Simulation summary

* hexagonal Sr₂AuCuP₂ (P6̄m2): r²SCAN C33 94.92 GPa, C44 38.55 GPa, Poisson's ratio νH in the Hill approximation 0.253, longitudinal sound speed in the polycrystalline material 4.505 km s⁻¹, aggregate shear-wave velocity VS 2.593 km s⁻¹, Debye temperature from elastic wave velocities 305.8 K
* c-Zr3N4 (I-43d): PET-OMat-S (machine-learned potential) volume per atom 11.2 A^3/atom; vs experiment: volume = 10.94 Å³/atom (diffraction)